DFT results

We ran HSE03 on Zn6CoLa (P4/mmm) (remark: not the ground state; doubtful) and found that its net magnetic moment μ is 0.25 μB/atom.
When Sn2Eu3Se2Te3 (C2/m) (on the lattice of Cd3Sn2Se2Te3) is calculated with HSE06, the net magnetic moment μ is 2.10 μB/atom.
When Cu3SrGe4O12 (Im-3) (on the lattice of SrCu3Sn4O12) is calculated with HSE06, the net magnetic moment μ is 0.15 μB/atom.
We ran HSE06 on Al2Fe9Si (P-3m1) and found that its net magnetic moment μ is 2.07 μB/atom.
We ran r2SCAN on IrSr2O4 (P4/mmm) (-1% biaxial strain in the (100) plane) and found that its net magnetic moment μ is 0.00 μB/atom. Experiment gives unstrained IrSr2O4 (I41/acd) a saturation moment per atom of 0.0071 μB (polycrystal, 5 K, weak ferromagnet, moment at 70 kOe, vibrating sample magnetometer).
When Ir3Cr (Pm-3m) is calculated with PBEsol, the net magnetic moment μ is 0.28 μB/atom.
We ran TPSS on Fe2NbMg (Fm-3m) and found that its net magnetic moment μ is 0.72 μB/atom.
We ran PBE0 on Cr2OSBr2 (Pmmn) (at 1 GPa) and found that its net magnetic moment μ is 1.00 μB/atom.
We ran HSE06 on FeRu5Si4 (P4/mmm) (remark: not the ground state) and found that its net magnetic moment μ is 0.45 μB/atom.
When FeB-type MnB (Pnma) (+1.5% uniaxial strain along [010]) is calculated with LDA, the net magnetic moment μ is 0.79 μB/atom. Experimentally, unstrained MnB (Pnma) has a saturation moment per atom of 0.96 μB.
When L12 PtFe3 (Pm-3m) (+4.5% uniaxial strain along [110]) is calculated with r2SCAN, the net magnetic moment μ is 2.32 μB/atom. Experiment gives unstrained PtFe3 (Cu3Au (L1_2) type, ordered, Pm-3m) a saturation moment per atom of 2.2 μB (extrapolated to 0 K, magnetization).
We ran LDA+U on H4NiO2F2 (C2/m) and found that its net magnetic moment μ is 0.22 μB/atom.
When MnCa2O3 (Immm) (+2.4% uniaxial strain along [010]) is calculated with LDA, the net magnetic moment μ is 0.00 μB/atom.
We ran PBEsol+SOC on Pd3GdB (Pm-3m) and found that its net magnetic moment μ is 1.41 μB/atom.
When NiPt3 (P4/mmm) is calculated with LDA (remark: not the ground state), the net magnetic moment μ is 0.20 μB/atom.
We ran r2SCAN on FePt (R-3m) and found that its net magnetic moment μ is 1.70 μB/atom. As measured, FePt (P4/mmm) has a saturation moment per atom of 1.7 μB (magnetization).
When MoZrTi2Te8 (P2/m) is calculated with mBEEF, the net magnetic moment μ is 0.19 μB/atom.
When CrCoPt6 (P4mm) (+1% biaxial strain in the (001) plane) is calculated with HSEsol, the net magnetic moment μ is 0.00 μB/atom.
We ran HSEsol on In2AgMnTe4 (I-42m) and found that its net magnetic moment μ is 0.51 μB/atom.
We ran PBEsol on CoFe2 (P-3m1) (+2.4% biaxial strain in the (0001) plane) and found that its net magnetic moment μ is 2.30 μB/atom.
We ran r2SCAN on Pt5Ni4Co (P4/mmm) (+1.8% shear strain between [110] and [001]) and found that its net magnetic moment μ is 0.73 μB/atom.
When Ru4InCo (Pm) is calculated with r2SCAN, the net magnetic moment μ is 0.32 μB/atom.
We ran r2SCAN on ZnCo3Mn5V3 (P3m1) (on the lattice of Nb3Mn5Co3Zn) (remark: doubtful: the cells may be in different spin or electronic states, so their differences needn't come from the stated change) and found that its net magnetic moment μ is 0.48 μB/atom.
We ran HSE12s on PbMnWO6 (P312) (spins parallel) and found that its net magnetic moment μ is 0.33 μB/atom.